Task: estimate the r2SCAN+rVV10 result for P6₃/mmc NiSb (101̄1) on an I4/mmm Pt₂Si (100) substrate.
Answer: work of separation 2.62 J/m², shortest distance across 2.49 Å and contact potential -0.906 eV

Task: estimate the r2SCAN+rVV10 result for P6₃/mmc Zr (101̄1) on a P6₃/mcm Ti₅Si₃ (101̄0) substrate.
Answer: work of separation 4.03 J/m², shortest distance across 2.72 Å and contact potential 0.290 eV

Q: What does r2SCAN+rVV10 with HSE06 band edges give for Cmc2₁ Rb₂Se₃ (010)/Cmc2₁ Bi₂SiO₅ (100)?
A: The valence offset (film less substrate) is 1.58 eV and the conduction offset (film less substrate) is -0.611 eV.

Task: estimate the r2SCAN+rVV10 result for the Si-terminated X1 oxyorthosilicate-structured La₂SiO₅ (010)–Fe (110) interface.
Answer: spacing 1.75 Å

Q: What does r2SCAN+rVV10 give for Pnma Ni2Si(101) on P63/mmc BN(0001) (remark: this method failed a lab check: work of separation)?
A: The work of separation is 0.513 J/m².

Task: estimate the DFT-r2SCAN result for Co/a-HfSiO₄ (remark: a learned potential made the glass).
Answer: work function of the parted electrode 4.39 eV and unrelaxed work of separation 1.24 J/m²

Task: estimate the r2SCAN+rVV10 result for Fm3̄m NaF (100) on a F4̄3m GaSb (100) substrate, fit 2.
Answer: work of separation 0.347 J/m², shortest distance across 2.10 Å and interface dipole -1.94 eV

Task: estimate the DFT-r2SCAN result for zinc blende ZnSe (F4̄3m).
Answer: volume 22.7 Å³/atom
Experiment gives it a volume of 22.76 Å³/atom (diffraction).

Task: estimate the r2SCAN+rVV10 result for Ag(001) on YTaO4(010) (M′-fergusonite structure).
Answer: spacing 2.32 Å

Task: estimate the r2SCAN+rVV10 with HSE06 band edges result for Pnnm RuAs₂ (010)/I4̄2d CuGaS₂ (101).
Answer: valence offset (film less substrate) 0.0193 eV and conduction offset (film less substrate) -1.17 eV

Q: What does DFT-r2SCAN give for Ni2Rh (Cmcm)?
A: The volume is 11.9 Å³/atom.

Task: estimate the r2SCAN+rVV10 result for Fd3̄m Ge (100) on a Fm3̄m CaS (100) substrate, fit 2.
Answer: work of separation 0.580 J/m², shortest distance across 2.46 Å and interface dipole 1.45 eV

Task: estimate the r2SCAN+rVV10 result for C2/m NbSb₂ (001) on an I4₁/amd YVO₄ (110) substrate (remark: this method failed a lab check: work of separation).
Answer: work of separation 1.30 J/m²

Task: estimate the DFT-r2SCAN result for a-Ga₀.₆Si₀.₄O₁.₀₃N₀.₄₄/GaN (remark: a learned potential made the glass).
Answer: insulator density 3.77 g/cm³ and insulator's optical permittivity 3.19

Task: estimate the r2SCAN+rVV10 result for Fd-3m Si(110) on R-3m RbSmO2(10-14).
Answer: work of separation 1.18 J/m², shortest distance across 1.65 Å and interface dipole 3.48 eV

Q: What does r2SCAN+rVV10 give for the HfO₂ (111) (baddeleyite type)–Mo (110) interface (remark: this method failed a lab check: a work of adhesion's change between two substrates)?
A: The work of separation is 1.75 J/m², the work of adhesion (at most twice the metal's surface energy) is 1.75 J/m² and the contact angle is 119 degrees.

Q: What does r2SCAN+rVV10 give for Pm-3m RuAl(110) on I4/mmm Sr2TiO4(001) (remark: this method failed a lab check: work of separation)?
A: The work of separation is 0.985 J/m².

Task: estimate the r2SCAN+rVV10 with HSE06 band edges result for Imma Ca₃GeO (121)/Ia3̄ AgSbF₆ (110).
Answer: valence offset (film less substrate) 3.31 eV and conduction offset (film less substrate) 0.580 eV

Q: What does r2SCAN+rVV10 with HSE06 band edges give for Fd3̄m Ge (100)/F4̄3m TmNiSb (100) (remark: 4f levels left out)?
A: The valence offset (film less substrate) is 0.161 eV and the conduction offset (film less substrate) is 0.449 eV.

Task: estimate the r2SCAN+rVV10 with HSE06 band edges result for R3̄ BiI₃ (011̄2)/F4̄3m InP (111)A, fit 2.
Answer: valence offset (film less substrate) -0.760 eV and conduction offset (film less substrate) -0.140 eV

Q: What does HSE06 with r2SCAN's spin-orbit shift give for a Bi₂Te₂Se/BiBrTe heterobilayer?
A: The calculated lower sheet's gap is 1.41 eV.

Task: estimate the r2SCAN+rVV10 result for P63/mmc Pr(0001) on I41/a SrWO4(101) (remark: this method failed a lab check: work of separation).
Answer: work of separation 0.851 J/m²

Task: estimate the r2SCAN+rVV10 with HSE06 band edges result for P63/mmc MoS2(0001) on P63mc ZnO(0001)B, fit 2.
Answer: valence offset (film less substrate) 0.144 eV and conduction offset (film less substrate) -0.931 eV

Task: estimate the r2SCAN+rVV10 with HSE06 band edges result for R3m MoS₂ (0001)/R3̄ ZnPdF₆ (011̄2).
Answer: valence offset (film less substrate) 3.31 eV and conduction offset (film less substrate) 0.820 eV